With PET-OMat-S (machine-learned potential), we obtain for TaSi₅C₆ (P3m1) a stiffness matrix element C44 of 87.51 GPa, a Voigt-Reuss-Hill Poisson ratio ν_VRH of 0.234, an aggregate compressional wave velocity VP of 8.774 km s⁻¹, a speed of sound (shear waves, polycrystal) of 5.173 km s⁻¹ and a Debye temperature ΘD from the average sound velocity of 764.6 K. With SevenNet-l3i5 (machine-learned potential), we obtain for α-titanium (P6₃/mmc) a stiffness matrix element C44 of 23.98 GPa, a Voigt-Reuss-Hill Poisson ratio ν_VRH of 0.431, an aggregate compressional wave velocity VP of 5.547 km s⁻¹, a speed of sound (shear waves, polycrystal) of 1.928 km s⁻¹ and a Debye temperature ΘD from the average sound velocity of 252.0 K. In the lab, it shows a C44 of 46.7 GPa (hcp, single crystal, 298 K), a Poisson's ratio of 0.34 (>99% pure), a longitudinal speed of sound of 6.263 km/s, a transverse speed of sound of 3.125 km/s (polycrystal, 295 K) and a Debye temperature of 420 K (low-temperature value). Calculations on Ti2S3Se (P3m1) (on the lattice of Hf2S3Se) with PBE+D3(BJ) yield a stiffness matrix element C44 of 8.48 GPa and a Voigt-Reuss-Hill Poisson ratio ν_VRH of 0.052. With PET-OMAD-S (machine-learned potential), we obtain for CaMg2Sb2 (P-3m1) a stiffness matrix element C44 of 28.77 GPa, a Voigt-Reuss-Hill Poisson ratio ν_VRH of 0.227, an aggregate compressional wave velocity VP of 4.345 km s⁻¹, a speed of sound (shear waves, polycrystal) of 2.582 km s⁻¹ and a Debye temperature ΘD from the average sound velocity of 281.3 K. In the lab, CaMg2Sb2 (P-3m1) shows a longitudinal speed of sound of 4.33 km/s (polycrystal) and a transverse speed of sound of 2.716 km/s (polycrystal).